Relaxed structures from a DFT study of Mn on In's site in InN (P63mc)

They can include metastable forms and reference structures, such as a clean host or a free molecule. Learned potentials proposed many of the starting structures, and made any amorphous part.

A periodic cell (In35MnN36, charge +4), relaxed in r2SCAN:
72
Lattice="10.6423 0 0 5.3212 9.2165 0 0 0 11.4437" pbc="T T T"
Mn 10.651 2.046 0.007
In 3.589 2.103 0.004
In 7.083 2.099 0.002
In 5.329 5.122 0.001
In 8.813 5.126 0.009
In 12.483 5.126 0.002
In 7.074 8.132 0.009
In 10.653 8.196 0.013
In 14.23 8.157 0.003
N 10.644 2.044 1.738
N 3.544 2.05 2.139
N 7.101 2.054 2.14
N 8.867 5.116 2.144
N 12.418 5.109 2.137
N 7.094 8.193 2.142
N 14.2 8.191 2.14
N 5.32 5.119 2.162
N 10.648 8.192 2.171
In 1.827 0.99 2.831
In 8.812 0.989 2.835
In 10.641 4.157 2.834
In 5.323 1.012 2.867
In 3.555 4.099 2.879
In 7.09 4.102 2.881
In 5.325 7.16 2.877
In 8.882 7.173 2.87
In 12.41 7.17 2.866
N 1.768 1.033 4.972
N 5.329 1.036 5.027
N 8.888 1.036 4.974
N 3.548 4.096 5.036
N 7.109 4.098 5.04
N 10.649 4.085 4.976
N 5.331 7.183 5.036
N 8.873 7.169 5.031
N 12.435 7.168 5.027
In 3.548 2.049 5.713
In 7.109 2.051 5.717
In 10.651 2.051 5.685
In 5.328 5.127 5.697
In 8.882 5.121 5.715
In 12.418 5.122 5.713
In 7.104 8.202 5.714
In 10.654 8.198 5.703
In 14.201 8.204 5.715
N 3.533 2.032 7.911
N 7.116 2.033 7.916
N 10.645 2.046 7.854
N 5.322 5.117 7.866
N 8.891 5.106 7.918
N 12.399 5.11 7.91
N 7.098 8.212 7.915
N 10.645 8.188 7.87
N 14.191 8.215 7.912
In 1.748 1.039 8.531
In 8.901 1.04 8.543
In 3.559 4.099 8.533
In 7.086 4.099 8.538
In 10.648 4.061 8.532
In 5.321 7.154 8.539
In 5.325 1.007 8.553
In 8.884 7.173 8.553
In 12.408 7.176 8.552
N 5.331 1.025 10.74
N 3.55 4.096 10.706
N 7.102 4.096 10.709
N 5.326 7.169 10.712
N 8.884 7.173 10.736
N 12.427 7.173 10.738
N 1.442 1.234 10.882
N 9.198 1.223 10.885
N 10.66 3.691 10.879

A periodic cell (In35MnN36, charge +4, atomic moments summing to 1.8 μB), relaxed in r2SCAN with forces of up to 0.20 eV/Å left:
72
Lattice="10.6423 0 0 5.3212 9.2165 0 0 0 11.4437" pbc="T T T"
In 3.56 2.091 0.007
Mn 10.648 2.053 -0.001
In 5.328 5.122 0.001
In 8.83 5.117 0.003
In 12.464 5.109 0.009
In 10.658 8.2 0.013
N 10.649 2.053 1.772
N 7.1 2.056 2.145
N 8.863 5.122 2.144
N 7.097 8.189 2.14
N 14.201 8.192 2.141
N 3.549 2.053 2.152
N 5.321 5.12 2.168
N 12.423 5.116 2.153
N 10.648 8.193 2.174
In 1.801 1.005 2.795
In 8.835 1.003 2.81
In 10.639 4.128 2.797
In 5.322 1.02 2.86
In 3.553 4.097 2.873
In 7.092 4.101 2.868
In 5.326 7.163 2.861
In 8.878 7.171 2.858
In 12.416 7.168 2.859
N 1.767 1.034 4.955
N 5.332 1.037 5.029
N 8.89 1.035 4.964
N 3.547 4.095 5.04
N 7.111 4.096 5.036
N 10.649 4.084 4.959
N 5.332 7.181 5.029
N 8.871 7.17 5.029
N 12.435 7.168 5.028
In 3.546 2.045 5.715
In 7.119 2.048 5.722
In 10.654 2.053 5.683
In 5.333 5.129 5.702
In 8.894 5.121 5.718
In 12.414 5.121 5.718
In 7.106 8.215 5.716
In 10.66 8.202 5.71
In 14.203 8.212 5.72
N 10.64 2.04 7.839
N 3.525 2.025 7.906
N 7.118 2.03 7.914
N 5.32 5.113 7.864
N 8.892 5.106 7.908
N 12.392 5.103 7.908
N 7.099 8.212 7.904
N 10.648 8.189 7.873
N 14.192 8.211 7.908
In 1.731 1.038 8.57
In 5.317 1.011 8.567
In 8.903 1.037 8.57
In 10.639 4.043 8.569
In 3.549 4.09 8.55
In 7.083 4.095 8.553
In 5.32 7.149 8.553
In 8.877 7.167 8.563
In 12.409 7.162 8.567
N 5.33 1.031 10.746
N 3.552 4.096 10.717
N 7.1 4.102 10.717
N 5.332 7.165 10.717
N 8.883 7.175 10.738
N 12.43 7.169 10.746
N 1.482 1.224 10.863
N 9.163 1.197 10.88
N 10.67 3.741 10.854
In 7.106 2.091 11.44
In 7.074 8.16 11.442
In 14.235 8.178 11.438

A periodic cell (In35MnN36, atomic moments summing to 3.7 μB), relaxed in r2SCAN with forces of up to 0.12 eV/Å left:
72
Lattice="10.6423 0 0 5.3212 9.2165 0 0 0 11.4437" pbc="T T T"
N 10.661 2.056 2.014
N 7.109 2.046 2.15
N 3.55 2.043 2.155
N 5.319 5.113 2.16
N 8.868 5.121 2.155
N 12.418 5.123 2.152
N 7.098 8.184 2.159
N 10.648 8.193 2.16
N 14.199 8.197 2.152
In 1.751 1.03 2.813
In 5.329 1.026 2.844
In 8.907 1.04 2.815
In 10.642 4.073 2.811
In 12.423 7.17 2.846
In 3.542 4.092 2.852
In 7.1 4.095 2.851
In 5.325 7.162 2.853
In 8.873 7.166 2.85
N 1.784 1.025 4.992
N 5.33 1.033 5.02
N 8.884 1.031 4.993
N 3.55 4.096 5.025
N 7.103 4.098 5.022
N 10.651 4.101 4.991
N 5.327 7.17 5.024
N 8.876 7.172 5.023
N 12.426 7.174 5.021
In 3.548 2.046 5.716
In 7.113 2.049 5.709
In 10.657 2.058 5.684
In 5.327 5.121 5.711
In 8.884 5.121 5.709
In 12.415 5.123 5.712
In 7.102 8.202 5.712
In 10.65 8.2 5.712
In 14.199 8.206 5.709
N 10.654 2.052 7.843
N 3.537 2.034 7.898
N 7.109 2.039 7.89
N 5.317 5.113 7.882
N 8.878 5.114 7.884
N 12.403 5.115 7.891
N 7.094 8.195 7.887
N 10.645 8.192 7.884
N 14.192 8.201 7.89
In 1.749 1.025 8.603
In 5.324 1.023 8.574
In 8.903 1.039 8.573
In 3.54 4.09 8.569
In 7.098 4.095 8.566
In 10.637 4.073 8.608
In 5.322 7.163 8.57
In 8.87 7.166 8.573
In 12.418 7.168 8.574
N 3.537 4.09 10.741
N 7.099 4.107 10.736
N 5.333 7.159 10.741
N 8.879 7.176 10.745
N 12.439 7.178 10.75
N 5.339 1.042 10.753
N 1.636 1.063 10.791
N 9.038 1.112 10.765
N 10.615 3.963 10.789
In 3.514 2.046 11.433
Mn 10.646 2.036 11.42
In 7.147 2.069 11.429
In 5.317 5.112 11.433
In 8.887 5.112 11.43
In 12.392 5.097 11.428
In 7.095 8.204 11.434
In 10.654 8.199 11.435
In 14.23 8.22 11.43

A periodic cell (In35MnN36, atomic moments summing to 2.1 μB), relaxed in r2SCAN with forces of up to 0.23 eV/Å left:
72
Lattice="10.6423 0 0 5.3212 9.2165 0 0 0 11.4437" pbc="T T T"
In 12.423 5.099 0.002
In 10.651 8.197 0.001
N 10.638 2.08 1.869
N 3.548 2.052 2.142
N 7.096 2.056 2.148
N 7.09 8.188 2.137
N 14.197 8.197 2.148
N 5.319 5.117 2.162
N 8.858 5.129 2.155
N 12.42 5.127 2.157
N 10.646 8.197 2.168
In 1.769 1.023 2.775
In 8.873 1.033 2.791
In 10.636 4.107 2.796
In 5.322 1.028 2.854
In 3.545 4.095 2.863
In 7.094 4.1 2.866
In 5.322 7.164 2.857
In 8.868 7.176 2.855
In 12.418 7.176 2.86
N 1.766 1.032 4.947
N 5.33 1.035 5.028
N 8.888 1.034 4.963
N 3.544 4.096 5.032
N 7.106 4.097 5.037
N 10.648 4.09 4.966
N 5.324 7.173 5.025
N 8.873 7.17 5.026
N 12.429 7.169 5.032
In 3.54 2.045 5.707
In 7.116 2.047 5.715
In 10.652 2.055 5.679
In 5.325 5.122 5.712
In 8.887 5.118 5.715
In 12.409 5.117 5.719
In 7.099 8.207 5.701
In 10.65 8.198 5.714
In 14.201 8.209 5.712
N 10.658 2.045 7.84
N 3.534 2.029 7.895
N 7.126 2.031 7.907
N 5.321 5.111 7.881
N 8.896 5.106 7.905
N 12.393 5.108 7.911
N 7.1 8.201 7.884
N 10.648 8.192 7.883
N 14.195 8.212 7.903
In 1.752 1.022 8.591
In 5.328 1.018 8.57
In 8.918 1.039 8.59
In 10.643 4.05 8.609
In 3.544 4.088 8.563
In 7.1 4.094 8.566
In 5.326 7.16 8.561
In 8.877 7.167 8.569
In 12.416 7.169 8.573
N 3.54 4.09 10.733
N 7.103 4.103 10.734
N 5.329 7.156 10.729
N 8.881 7.168 10.742
N 5.341 1.037 10.75
N 1.565 1.11 10.819
N 9.116 1.15 10.837
N 12.433 7.172 10.752
N 10.63 3.857 10.868
In 3.526 2.055 11.427
In 7.139 2.075 11.436
Mn 10.664 2.053 11.438
In 5.321 5.112 11.436
In 8.871 5.108 11.442
In 7.086 8.193 11.42
In 14.236 8.203 11.435

A periodic cell (In35MnN36, charge +1, atomic moments summing to 2.8 μB), relaxed in r2SCAN with forces of up to 0.14 eV/Å left:
72
Lattice="10.6423 0 0 5.3212 9.2165 0 0 0 11.4437" pbc="T T T"
In 8.869 5.112 0
In 12.425 5.102 0.002
In 10.654 8.198 -0.001
N 10.636 2.087 1.879
N 3.548 2.05 2.143
N 7.095 2.057 2.15
N 7.089 8.189 2.141
N 14.198 8.198 2.149
N 5.316 5.115 2.162
N 8.854 5.133 2.157
N 12.42 5.128 2.157
N 10.645 8.196 2.166
In 1.767 1.026 2.776
In 8.873 1.034 2.792
In 10.633 4.112 2.798
In 5.322 1.027 2.853
In 3.542 4.094 2.862
In 7.092 4.101 2.866
In 5.322 7.163 2.857
In 8.868 7.178 2.857
In 12.419 7.176 2.859
N 1.766 1.034 4.949
N 5.33 1.034 5.027
N 8.889 1.035 4.964
N 3.545 4.096 5.032
N 7.105 4.098 5.036
N 10.648 4.093 4.969
N 5.326 7.173 5.025
N 8.874 7.172 5.028
N 12.429 7.171 5.032
In 3.54 2.045 5.706
In 7.115 2.048 5.713
In 10.652 2.057 5.68
In 5.324 5.122 5.712
In 8.885 5.12 5.715
In 12.41 5.118 5.717
In 7.099 8.208 5.7
In 10.65 8.199 5.715
In 14.201 8.21 5.709
N 10.657 2.042 7.841
N 3.534 2.026 7.895
N 7.125 2.029 7.906
N 5.319 5.107 7.882
N 8.893 5.102 7.904
N 12.393 5.106 7.909
N 7.099 8.195 7.882
N 10.648 8.189 7.885
N 14.195 8.207 7.898
In 1.752 1.018 8.591
In 5.328 1.017 8.569
In 8.918 1.035 8.588
In 10.642 4.049 8.608
In 3.543 4.086 8.563
In 7.098 4.092 8.566
In 5.326 7.157 8.56
In 8.876 7.164 8.568
In 12.418 7.167 8.572
N 5.344 1.038 10.75
N 3.542 4.088 10.734
N 7.103 4.103 10.735
N 5.332 7.153 10.73
N 8.883 7.169 10.742
N 1.579 1.099 10.813
N 9.107 1.146 10.833
N 12.437 7.173 10.752
N 10.628 3.877 10.866
In 3.526 2.053 11.427
In 7.141 2.076 11.437
Mn 10.664 2.058 11.437
In 5.321 5.111 11.436
In 7.087 8.192 11.421
In 14.239 8.202 11.435

A periodic cell (In35MnN36, charge +3, atomic moments summing to 1.1 μB), relaxed in r2SCAN with forces of up to 0.19 eV/Å left:
72
Lattice="10.6423 0 0 5.3212 9.2165 0 0 0 11.4437" pbc="T T T"
In 3.553 2.086 0.002
In 8.854 5.107 0.002
In 12.45 5.103 0
In 7.079 8.18 -0.001
In 10.655 8.197 0
N 10.646 2.046 1.82
N 7.096 8.186 2.148
N 14.198 8.185 2.149
N 3.551 2.05 2.152
N 7.095 2.052 2.151
N 5.321 5.118 2.162
N 8.862 5.118 2.151
N 12.423 5.112 2.151
N 10.648 8.188 2.164
In 1.792 1.01 2.792
In 8.843 1.007 2.804
In 10.64 4.115 2.796
In 5.32 1.014 2.857
In 3.554 4.095 2.868
In 7.088 4.098 2.869
In 5.326 7.16 2.864
In 8.876 7.169 2.856
In 12.414 7.165 2.856
N 1.768 1.032 4.956
N 5.326 1.031 5.027
N 8.883 1.032 4.964
N 3.549 4.096 5.034
N 7.104 4.098 5.036
N 10.646 4.087 4.961
N 5.329 7.176 5.031
N 8.872 7.17 5.026
N 12.427 7.167 5.027
In 3.543 2.049 5.713
In 7.112 2.05 5.717
In 10.65 2.053 5.671
In 5.327 5.127 5.718
In 8.886 5.119 5.715
In 12.414 5.119 5.716
In 7.102 8.209 5.711
In 10.654 8.197 5.719
In 14.2 8.206 5.714
N 10.644 2.044 7.827
N 3.53 2.033 7.903
N 7.118 2.034 7.905
N 5.326 5.118 7.881
N 8.895 5.107 7.904
N 12.398 5.106 7.903
N 7.101 8.214 7.9
N 10.647 8.191 7.883
N 14.192 8.212 7.901
In 1.737 1.041 8.572
In 5.322 1.017 8.568
In 8.906 1.039 8.57
In 10.645 4.047 8.573
In 3.55 4.094 8.562
In 7.095 4.095 8.564
In 5.322 7.164 8.561
In 8.873 7.167 8.569
In 12.414 7.166 8.569
N 5.332 1.035 10.748
N 3.558 4.1 10.728
N 7.104 4.103 10.729
N 5.334 7.173 10.728
N 8.878 7.17 10.744
N 12.434 7.168 10.748
N 1.523 1.194 10.845
N 10.663 3.796 10.84
N 9.124 1.173 10.852
In 7.117 2.085 11.442
Mn 10.65 2.054 11.438
In 5.333 5.126 11.437
In 14.232 8.191 11.441

A periodic cell (In69MnN70, charge +1, atomic moments summing to 2.8 μB), relaxed in r2SCAN with forces of up to 0.19 eV/Å left:
140
Lattice="10.6423 6.1444 -5.7219 3.5474 12.2887 5.7219 12.4161 -3.0722 5.7219" pbc="T T T"
N 10.627 8.225 -3.85
N 8.885 5.131 -3.578
N 12.414 5.119 -3.588
In 12.403 7.171 -2.952
In 7.102 4.102 -2.885
In 10.649 4.084 -2.876
In 8.871 7.182 -2.931
N 8.888 7.178 -0.761
N 12.394 7.177 -0.777
N 10.641 10.227 -0.757
N 1.573 1.097 -0.655
N 7.098 4.097 -0.718
N 10.648 4.089 -0.708
N 14.206 4.095 -0.706
N 17.799 4.107 -0.706
N 15.958 7.164 -0.722
N 14.189 10.239 -0.719
N 12.414 13.313 -0.715
In 3.502 2.049 -0.034
In 7.077 2.047 -0.031
In 10.646 2.04 -0.008
In 14.181 2.044 -0.007
In 5.321 5.117 -0.03
In 8.874 5.126 -0.037
In 12.421 5.128 -0.039
In 15.988 5.119 -0.026
In 19.562 5.154 -0.014
In 7.101 8.191 -0.037
In 10.643 8.197 -0.013
In 14.179 8.189 -0.042
In 17.725 8.197 -0.026
In 8.874 11.27 -0.033
In 12.411 11.261 -0.034
In 15.966 11.263 -0.027
In 14.194 14.323 -0.024
N 7.086 2.048 2.139
N 3.536 2.051 2.128
N 17.742 2.05 2.149
N 1.768 5.112 2.145
N 5.318 5.115 2.138
N 8.873 5.121 2.134
N 12.418 5.128 2.135
N 15.964 5.115 2.146
N 19.515 5.132 2.143
N 7.101 8.187 2.134
N 14.181 8.187 2.13
N 17.727 8.189 2.143
N 8.877 11.263 2.139
N 12.411 11.263 2.137
N 15.96 11.262 2.144
N 19.51 11.268 2.145
N 14.186 14.334 2.146
N 17.734 14.34 2.145
N 5.325 -1.025 2.15
N 10.66 2.036 2.179
N 14.169 2.033 2.181
N 10.645 8.193 2.151
N 21.271 8.204 2.151
N 10.648 14.344 2.151
In 5.314 1.024 2.832
In 8.859 1.031 2.835
In 15.969 1.024 2.833
In 3.55 4.097 2.839
In 7.096 4.099 2.829
In 10.647 4.1 2.83
In 14.185 4.096 2.833
In 17.739 4.098 2.835
In 5.326 7.164 2.829
In 8.871 7.167 2.84
In 12.416 7.17 2.847
In 15.953 7.168 2.837
In 19.498 7.181 2.848
In 23.042 7.176 2.795
In 7.103 10.236 2.827
In 10.646 10.241 2.846
In 14.185 10.236 2.828
In 17.735 10.24 2.833
In 21.28 10.255 2.848
In 8.873 13.31 2.832
In 12.417 13.306 2.845
In 15.963 13.311 2.835
In 19.503 13.313 2.847
In 17.741 16.382 2.841
In 12.413 0.978 2.867
N 8.867 1.032 5.003
N 15.953 1.014 5.002
N 14.165 4.044 5.009
N 7.101 4.095 5
N 10.657 4.066 5.005
N 17.739 4.091 5.003
N 5.326 7.166 5
N 8.874 7.165 5.01
N 12.421 7.165 5.02
N 15.954 7.154 5.014
N 19.511 7.172 5.013
N 3.559 10.229 4.998
N 10.647 10.242 5.021
N 14.191 10.236 5.002
N 17.742 10.233 5.004
N 7.085 10.255 5.002
N 21.296 10.259 5.019
N 8.827 13.314 5.007
N 12.41 13.309 5.024
N 15.964 13.314 5.006
N 19.515 13.317 5.026
N 23.102 13.362 5.018
N 10.868 -1.922 5.093
N 12.379 0.791 5.121
Mn 12.424 -1.023 5.703
In 10.633 2.027 5.715
In 14.18 2 5.712
In 8.876 5.113 5.696
In 12.413 5.117 5.706
In 15.952 5.098 5.689
In 7.096 8.194 5.695
In 10.643 8.191 5.711
In 14.191 8.198 5.712
In 17.731 8.189 5.702
In 5.308 11.272 5.688
In 8.867 11.261 5.7
In 12.427 11.258 5.715
In 15.967 11.263 5.674
In 19.505 11.261 5.71
In 23.073 11.289 5.702
In 21.294 14.342 5.703
In 24.893 14.359 5.708
N 15.978 11.26 7.841
N 12.418 5.124 7.876
N 15.96 5.105 7.859
N 10.64 8.191 7.884
N 14.198 8.209 7.899
N 17.737 8.193 7.881
N 12.442 11.257 7.903
N 19.499 11.256 7.892
In 14.188 4.093 8.562
In 15.969 7.149 8.551
In 12.418 7.174 8.563
In 10.648 10.24 8.563
In 17.72 10.236 8.573
In 14.236 10.259 8.571

A periodic cell (In69MnN70, charge +2, atomic moments summing to 1.9 μB), relaxed in r2SCAN:
140
Lattice="10.6423 6.1444 -5.7219 3.5474 12.2887 5.7219 12.4161 -3.0722 5.7219" pbc="T T T"
N 10.643 8.193 -3.901
N 8.882 5.129 -3.577
N 12.412 5.124 -3.577
In 7.095 4.1 -2.884
In 10.645 4.084 -2.867
In 8.864 7.168 -2.92
In 12.421 7.165 -2.925
N 8.888 7.179 -0.759
N 12.395 7.179 -0.765
N 10.642 10.216 -0.764
N 7.097 4.099 -0.716
N 10.649 4.089 -0.702
N 14.207 4.097 -0.7
N 17.799 4.104 -0.702
N 15.962 7.166 -0.715
N 14.193 10.241 -0.711
N 12.415 13.312 -0.716
In 10.638 2.04 -0.008
In 14.183 2.045 -0.009
In 3.513 2.078 -0.013
In 7.069 2.05 -0.028
In 5.326 5.123 -0.022
In 8.874 5.125 -0.031
In 12.422 5.128 -0.031
In 15.988 5.122 -0.017
In 19.547 5.153 -0.008
In 7.101 8.195 -0.03
In 10.643 8.193 -0.002
In 14.182 8.19 -0.032
In 17.728 8.197 -0.019
In 8.879 11.267 -0.03
In 12.41 11.26 -0.032
In 15.971 11.269 -0.018
In 14.19 14.326 -0.019
N 7.085 2.049 2.142
N 17.739 2.049 2.149
N 3.536 2.053 2.139
N 1.772 5.108 2.138
N 5.319 5.119 2.145
N 8.874 5.122 2.141
N 12.417 5.127 2.14
N 19.522 5.128 2.146
N 7.099 8.197 2.142
N 14.182 8.185 2.139
N 21.283 8.187 2.144
N 8.875 11.264 2.141
N 12.406 11.263 2.138
N 5.328 -1.025 2.159
N 10.658 2.034 2.182
N 14.167 2.031 2.181
N 15.964 5.114 2.156
N 10.642 8.193 2.157
N 17.732 8.186 2.15
N 15.961 11.264 2.154
N 19.515 11.261 2.15
N 10.638 14.342 2.155
N 14.182 14.338 2.15
N 17.736 14.343 2.151
In 5.319 1.022 2.84
In 8.856 1.031 2.832
In 12.412 0.979 2.841
In 15.968 1.027 2.83
In 3.556 4.101 2.85
In 7.097 4.1 2.835
In 10.649 4.097 2.833
In 14.182 4.094 2.835
In 17.738 4.095 2.839
In 5.325 7.169 2.835
In 8.867 7.168 2.847
In 15.955 7.168 2.846
In 23.056 7.176 2.798
In 7.098 10.247 2.833
In 14.182 10.236 2.828
In 17.737 10.238 2.836
In 21.287 10.248 2.848
In 8.863 13.309 2.834
In 12.411 13.307 2.845
In 15.961 13.315 2.835
In 19.505 13.309 2.848
In 17.746 16.384 2.848
In 12.416 7.169 2.853
In 19.499 7.178 2.856
In 10.642 10.241 2.853
N 8.87 1.024 5.001
N 15.96 1.021 4.999
N 10.667 4.048 5.009
N 14.164 4.04 5.01
N 7.102 4.094 5.006
N 17.741 4.094 5.006
N 5.324 7.174 5.006
N 8.867 7.166 5.017
N 12.417 7.161 5.026
N 15.953 7.153 5.025
N 19.509 7.176 5.02
N 3.549 10.241 5.001
N 10.637 10.244 5.026
N 14.181 10.234 5.003
N 17.741 10.233 5.009
N 7.066 10.283 5.011
N 21.296 10.255 5.02
N 8.808 13.317 5.011
N 12.4 13.31 5.025
N 15.96 13.318 5.009
N 19.515 13.314 5.028
N 23.098 13.36 5.02
N 10.909 -1.895 5.115
N 13.918 -1.894 5.117
N 12.414 0.712 5.112
Mn 12.415 -1.024 5.713
In 10.629 2.012 5.712
In 14.197 2.004 5.707
In 8.878 5.108 5.701
In 12.416 5.113 5.711
In 15.952 5.096 5.695
In 7.09 8.206 5.701
In 10.638 8.191 5.714
In 14.187 8.196 5.715
In 17.728 8.192 5.714
In 5.284 11.27 5.712
In 8.862 11.269 5.711
In 12.418 11.26 5.716
In 15.96 11.262 5.659
In 19.506 11.259 5.713
In 23.072 11.285 5.705
In 21.293 14.341 5.704
In 24.879 14.351 5.713
N 15.961 11.264 7.829
N 12.418 5.127 7.88
N 15.959 5.111 7.865
N 10.639 8.191 7.886
N 14.194 8.217 7.906
N 17.73 8.213 7.904
N 12.44 11.257 7.907
N 19.484 11.254 7.904
In 14.186 4.095 8.561
In 12.416 7.177 8.567
In 15.962 7.154 8.553
In 10.65 10.237 8.567
In 14.227 10.262 8.566
In 17.696 10.259 8.563

A periodic cell (In69MnN70, charge +1, atomic moments summing to 2.8 μB), relaxed in r2SCAN with forces of up to 0.12 eV/Å left:
140
Lattice="10.6423 6.1444 -5.7219 3.5474 12.2887 5.7219 12.4161 -3.0722 5.7219" pbc="T T T"
N 10.645 8.199 -3.851
N 8.879 5.131 -3.579
N 12.423 5.111 -3.577
In 7.096 4.101 -2.893
In 10.647 4.089 -2.882
In 8.877 7.181 -2.933
In 12.416 7.165 -2.943
N 8.88 7.176 -0.766
N 12.394 7.176 -0.774
N 10.638 10.219 -0.775
N 7.092 4.098 -0.723
N 10.645 4.088 -0.713
N 14.202 4.092 -0.704
N 17.779 4.107 -0.703
N 15.955 7.165 -0.718
N 14.188 10.241 -0.722
N 12.415 13.314 -0.723
N 1.617 1.092 -0.618
In 3.526 2.038 -0.027
In 7.086 2.048 -0.031
In 10.643 2.042 -0.013
In 14.185 2.043 -0.007
In 5.315 5.112 -0.028
In 8.871 5.124 -0.042
In 12.419 5.129 -0.042
In 15.979 5.12 -0.018
In 19.547 5.149 -0.019
In 7.097 8.189 -0.043
In 10.639 8.191 -0.024
In 14.175 8.188 -0.042
In 17.722 8.196 -0.021
In 8.878 11.265 -0.044
In 12.405 11.259 -0.046
In 15.962 11.268 -0.025
In 14.189 14.336 -0.024
N 3.55 2.047 2.138
N 7.094 2.048 2.14
N 17.729 2.044 2.148
N 1.77 5.114 2.136
N 5.322 5.122 2.142
N 8.873 5.12 2.132
N 12.415 5.126 2.131
N 19.513 5.127 2.143
N 7.101 8.194 2.13
N 10.643 8.192 2.14
N 14.18 8.189 2.131
N 21.274 8.201 2.143
N 8.88 11.261 2.127
N 12.41 11.262 2.128
N 15.962 11.267 2.148
N 19.512 11.266 2.149
N 10.642 14.34 2.147
N 14.186 14.335 2.146
N 17.742 14.338 2.148
N 5.338 -1.031 2.154
N 10.655 2.034 2.17
N 14.161 2.024 2.179
N 15.955 5.112 2.155
N 17.723 8.191 2.15
In 5.324 1.019 2.833
In 8.862 1.028 2.837
In 15.961 1.017 2.837
In 3.552 4.096 2.832
In 7.098 4.098 2.831
In 10.647 4.095 2.829
In 14.176 4.085 2.833
In 17.736 4.093 2.831
In 5.325 7.172 2.83
In 8.868 7.166 2.836
In 12.415 7.166 2.844
In 15.949 7.166 2.842
In 19.499 7.176 2.841
In 23.048 7.164 2.779
In 7.106 10.243 2.829
In 10.646 10.24 2.842
In 14.184 10.238 2.825
In 17.737 10.241 2.837
In 21.289 10.252 2.842
In 8.869 13.306 2.83
In 12.414 13.307 2.838
In 15.965 13.316 2.835
In 19.512 13.313 2.847
In 17.75 16.382 2.843
In 12.403 0.981 2.867
N 8.854 1.034 5.004
N 15.952 1.006 5.005
N 14.163 4.044 5.008
N 7.093 4.098 5.004
N 10.651 4.077 5.004
N 17.733 4.089 5.001
N 5.321 7.174 5.002
N 8.869 7.163 5.006
N 12.421 7.163 5.018
N 15.951 7.156 5.02
N 19.506 7.173 5.009
N 3.558 10.245 5.007
N 7.099 10.25 5.002
N 10.65 10.238 5.015
N 14.188 10.236 5.001
N 17.742 10.233 5.009
N 21.296 10.256 5.015
N 8.85 13.307 5.004
N 12.413 13.306 5.015
N 15.963 13.314 5.007
N 19.515 13.314 5.025
N 23.099 13.363 5.021
N 10.858 -1.89 5.114
N 12.363 0.793 5.113
Mn 12.431 -1.02 5.703
In 10.627 2.029 5.699
In 14.173 1.993 5.698
In 8.871 5.112 5.699
In 12.414 5.113 5.706
In 15.949 5.096 5.69
In 7.095 8.195 5.698
In 10.641 8.187 5.704
In 14.188 8.198 5.718
In 17.73 8.189 5.71
In 5.323 11.269 5.698
In 8.874 11.261 5.704
In 12.424 11.259 5.715
In 15.967 11.262 5.679
In 19.509 11.259 5.714
In 23.074 11.288 5.698
In 21.294 14.344 5.702
In 24.885 14.378 5.705
N 15.982 11.261 7.846
N 12.419 5.138 7.877
N 15.961 5.121 7.861
N 10.645 8.193 7.877
N 14.201 8.228 7.905
N 17.74 8.204 7.889
N 19.493 11.249 7.894
N 12.448 11.257 7.9
In 14.188 4.096 8.552
In 12.425 7.185 8.569
In 15.968 7.164 8.56
In 10.659 10.239 8.568
In 17.72 10.242 8.603
In 14.236 10.272 8.589

A periodic cell (In35MnN36, charge +2, net moment 2 μB), relaxed in HSE06:
72
Lattice="10.6423 0 0 5.3212 9.2165 0 0 0 11.4437" pbc="T T T"
In 3.547 2.091 0.003
In 7.111 2.089 0.002
In 8.849 5.1 0.001
In 12.453 5.096 0.002
In 7.069 8.182 0.002
In 10.649 8.195 0.009
In 14.232 8.183 0.002
N 10.646 2.047 1.819
N 3.553 2.053 2.149
N 7.095 2.054 2.148
N 8.865 5.119 2.147
N 12.426 5.117 2.148
N 7.095 8.187 2.147
N 14.198 8.186 2.149
N 5.324 5.119 2.166
N 10.647 8.191 2.171
In 1.794 1.013 2.79
In 8.851 1.012 2.793
In 10.644 4.115 2.792
In 5.324 1.02 2.863
In 3.554 4.097 2.872
In 7.094 4.098 2.872
In 5.325 7.163 2.87
In 8.875 7.169 2.862
In 12.417 7.167 2.862
N 1.769 1.033 4.954
N 5.33 1.033 5.031
N 8.887 1.033 4.957
N 3.55 4.096 5.037
N 7.11 4.097 5.037
N 10.65 4.086 4.957
N 5.331 7.178 5.035
N 8.872 7.169 5.032
N 12.43 7.169 5.032
In 3.544 2.046 5.708
In 7.115 2.047 5.711
In 10.65 2.051 5.669
In 5.33 5.124 5.709
In 8.888 5.118 5.712
In 12.414 5.117 5.71
In 7.103 8.209 5.71
In 10.651 8.197 5.712
In 14.2 8.208 5.71
N 10.643 2.044 7.829
N 3.528 2.032 7.904
N 7.118 2.031 7.907
N 5.324 5.117 7.878
N 8.894 5.106 7.909
N 12.395 5.106 7.906
N 7.099 8.215 7.907
N 10.645 8.19 7.884
N 14.191 8.213 7.905
In 1.737 1.046 8.568
In 5.323 1.016 8.563
In 8.909 1.042 8.569
In 10.646 4.046 8.569
In 3.552 4.095 8.553
In 7.095 4.095 8.555
In 5.324 7.163 8.555
In 8.876 7.169 8.566
In 12.413 7.169 8.564
N 5.328 1.033 10.75
N 3.56 4.101 10.726
N 7.101 4.101 10.727
N 5.33 7.169 10.728
N 8.873 7.169 10.749
N 1.519 1.19 10.849
N 10.658 3.79 10.845
N 12.429 7.166 10.75
N 9.13 1.175 10.85
Mn 10.646 2.049 11.439
In 5.331 5.124 11.442
